DFT results

crystal  space group  system  theory  volume [Å³ per atom]  lab value
tetragonal C4NbRu5  P4/mmm  -  TM  10.8  -
orthorhombic CuPd5  Cmmm  +1.5% biaxial strain parallel to (001)  PET-OMAD-S (machine-learned potential)  14.2  -
FeMgSe  P-3m1  -  r²SCAN+D3(BJ)  20.7  -
tetragonal AlHg2LiSe4  I-42m  -  r²SCAN  26.2  -
Zn2SSe  I-42d  -  GGA-PBEsol  20.8  -
cubic CrRh3  Pm-3m  -1% biaxial strain parallel to (001)  MACE-MPA-0 (machine-learned potential)  13.7  -
AsOF  Cc  -  rVV10  16.3  -
tetragonal AuHg4  I4/mmm  -  GGA-PBEsol  21.3  -
hexagonal CoHf6Se2  P-62m  uniaxially strained by +0.8% along [1-100]  GGA-PBEsol  18.3  -
tetragonal MoZn  I4/mmm  -2% biaxial strain parallel to (100)  GGA-PBEsol  14.2  -
TiPt2Al4  R-3m  -  r²SCAN  15.7  -
ilmenite-type O3TiZn  R-3  uniaxially strained by -0.5% along [0001]  rigid-ion Morse (force field)  10.3  -
rhombohedral FeNi2O6Rh  R3  R3-type order, 100% pairs of dissimilar atoms  SevenNet-0 (machine-learned potential)  10.4  -
hexagonal CuFeO2  P63/mmc  magnetic configuration: parallel  WC  9.7  CuFeO2 (R-3m): volume 11.41 Å³/atom (diffraction)
LiO  Fm-3m  -  GGA-PBEsol  8.0  LiO (P63/mmc): volume 8.47 Å³/atom (diffraction)
tetragonal ordered PbSe0.5S0.5  P4/mmm  -  TPSS  28.1  -